Compound; Space group; System; Method; Remark; Result; experiment
chalcopyrite CuInSe2; I-42d; -; r2SCAN0; -; calculated band gap 1.57 eV; band gap = 1.02 eV (chalcopyrite, 300 K)
TaHfC2; R3m; -; GGA-PBEsol; -; "density of states within about 0.2 eV of the Fermi level 0.430 states/eV per atom; mean Fermi velocity 3.975 10⁵ m/s; shear modulus (Hill average) 160.8 GPa; Young's modulus (Hill average) 404.2 GPa; elastic constant C11 509.3 GPa; elastic constant C12 138.7 GPa"; TaHfC2 (alloy, Fm-3m): Young's modulus = 523.8 GPa
RbAlSe2; I4/mcm; -; optB88-vdW; -; calculated smallest direct gap 2.873 eV; -
InAl3PAs3; Pmm2; -3% strain applied along the [010] axis; r2SCAN+D3(BJ)-ATM; -; calculated band gap 1.31 eV; -
RbYSTe; R3m; in the unit cell of CsYSTe; GGA-PBEsol; -; "lowest optical phonon at the zone centre (negative if imaginary) 55.88 cm⁻¹; mean electronic relative permittivity 6.098; long-wavelength refractive index (mean over directions) 2.469; birefringence (extraordinary less ordinary index) -0.419"; -
Ti4RuPd; P4/mmm; -; DFT-LDA; -; density of states within about 0.2 eV of the Fermi level 0.650 states/eV per atom; -
BaCaSbF; P4/nmm; -; SevenNet-l3i5+D3(BJ) (machine-learned potential); doubtful: it relaxed to a cell whose proportions differ from the given one's by over 8%; volume 29.8 Å³ per atom; -
MgLaNi2Ge2; P-3m1; -; r²SCAN; -; volume 17.7 Å³ per atom; -
TiOs2Ge; Fm-3m; -; DFT-LDA; -; lowest optical phonon at the zone centre (negative if imaginary) 188.6 cm⁻¹; -
InAlPAs; P3m1; applied [1-100]–[0001] shear of +3%; GGA-PBEsol; -; "energy relative to the unstrained cell 1.849 meV/atom; shear stress 0.821 GPa"; -
Pb2Zn5S5Te2; R3m; on the lattice of Cd2Zn5S5Te2; PET-OMat-S (machine-learned potential); without LO-TO splitting; top optical phonon 359 cm⁻¹; -
HfInSn; Cmcm; -; r²SCAN; without LO-TO splitting; top optical phonon 180 cm⁻¹; -
CdHgZn2Te2Se2; Cm; -; GGA-PBEsol; -; energy of formation -0.40 eV per atom; -
ScNi2Al; P63/mmc; -; MACE-MPA-0 (machine-learned potential); -; "shear modulus (Hill average) 54.12 GPa; Young's modulus (Hill average) 140.6 GPa; elastic constant C11 202.3 GPa; elastic constant C12 85.90 GPa; elastic constant C13 78.19 GPa; elastic constant C33 164.8 GPa"; -
Fe3Ni; P63/mmc; -; MEAM (force field); "not the ground state; without LO-TO splitting"; top optical phonon 264 cm⁻¹; -
W2MoGeC4; P3m1; in the unit cell of W2MoSiC4; GGA-PBEsol; -; density of states within about 0.2 eV of the Fermi level 0.474 states/eV per atom; -
Cs2KOCl; P4/mmm; -; GGA-PBEsol; -; lowest optical phonon at the zone centre (negative if imaginary) -48.84 cm⁻¹; -
Mn3Sn2Al; Cmmm; -; GGA-PBEsol; "not the ground state; without LO-TO splitting"; top optical phonon 304 cm⁻¹; -
GaNbO4 (gallium niobate); Pnc2; -; r²SCAN; doubtful; mean electron mass 2.56 electron masses; -
SrCaSn2Te3S; Pm; -; HSE; -; volume 32.8 Å³ per atom; -
ZnCd3Zr4Bi4; I4mm; -; GGA-PBEsol; -; bulk modulus 72 GPa; -
Cu4TiTe4; I-42m; +1.5% uniaxial strain along [110], other dimensions held; r²SCAN; -; "mean distance to the nearest neighbour 2.577 Å; shortest distance from Cu to its first shell of neighbours 2.558 Å; longest distance from Cu to its first shell of neighbours 2.873 Å"; -
BaPd2Sb; R-3m; -; GGA-PBEsol; -; resistivity at 300 K 28.0 μΩ cm; -
YAu2Tl; Fm-3m; -; mBEEF; -; energy of formation -0.67 eV per atom; -
In2GaAlP4; I-42m; -; PET-MAD-S 1.6 (machine-learned potential); -; energy of formation -0.48 eV per atom; -
Sc5GaN6; P2/m; -; GGA-PBEsol; without LO-TO splitting; top optical phonon 659 cm⁻¹; -
Ti4GaGeN2; P-6m2; -; SOGGA11; -; energy of formation -1.25 eV per atom; -
Rb4Pd2AsP3; Pm; -; r²SCAN; -; volume 29.5 Å³ per atom; -
Pd5Sn7; I4mm; -4.5% uniaxial strain along [100], other dimensions held; PET-OMat-S (machine-learned potential); -; lowest optical phonon at the zone centre (negative if imaginary) 51.98 cm⁻¹; -
MgIn3; I4/mmm; -; PET-OMAD-S (machine-learned potential); without LO-TO splitting; top optical phonon 164 cm⁻¹; -
CaZnAsN; P4/nmm; in the unit cell of CaNiAsN; DFT-LDA; -; density of states within about 0.2 eV of the Fermi level 0.240 states/eV per atom; -
Ga5P2As2Sb; R3m; -; PET-OMAD-S (machine-learned potential); -; bulk modulus 65 GPa; -